At the r2SCAN level, the (11-20) facet of AlB2P2As (space group P3m1, trigonal) (t_film = 6.7 Å) shows an ionization energy of 5.19 eV.
At the vdW-DF-cx level, the (110) surface of LiAlF4 (space group P-43m) (5.9 Å film) shows an ionization energy of 9.76 eV.
According to LDA, a 2D form of ordered W0.5Mo0.5Se2 (space group C2/m, monoclinic) (thickness of 2 layers) has an electron affinity of 4.12 eV.
According to LDA (VWN), a P substitutional on O (next to 2 Mg and 4 Zn) in ordered Mg0.25Zn0.75O (space group Pm-3m, cubic) (1-in-16 replacement) (remark: doubtful) has a net spin moment of the cell of 0.003 μB and a largest spin moment on one atom of 0.001 μB.
According to PBE, the (010) facet of NbTaHfC3 (space group Imm2, orthorhombic) (t_film = 9.0 Å) has a work function of 3.60 eV.
At the SevenNet-l3i5 (machine-learned potential) level, the (10-11) facet of Zn2CaSb2 (space group P-3m1, trigonal) (t_film = 3.5 Å) shows a surface energy of 0.37 J/m².
At the LDA level, the (110) facet of ordered Ta0.5Nb0.5C (space group P4/mmm, tetragonal) (t_film = 4.4 Å) shows a surface energy of 2.09 J/m².
At the PBE+D3 level, InGaS3 (space group R32) shows a formation energy of -0.63 eV per atom.
According to MACE-MPA-0 (machine-learned potential), the (001) facet of VMnO4 (space group P21/c, monoclinic) (t_film = 4.9 Å) has a surface energy of 0.59 J/m².
At the PBE+D3(BJ) level, an As substitutional on S in MoWS2Se2 (space group P-6m2, hexagonal) (1-in-8 replacement) shows a computed widest gap near the Fermi level of 0.615 eV and a computed gap between filled and empty levels of 0.000 eV. Experimentally, MoWS2Se2 (alloy, P63/mmc) has an optical gap of 1.74 eV (nanostructure, UV-Vis absorbance).
At the SevenNet-l3i5 (machine-learned potential) level, Ni2Pd3VGe3 (space group Amm2, orthorhombic) (remark: doubtful: it relaxed to a cell whose proportions differ from the given one's by over 8%) shows a volume of 14.2 Å³ per atom.
According to PBEsol, the (100) facet of WTaN2 (space group Imm2, orthorhombic) (t_film = 4.4 Å) has a work function of 3.87 eV.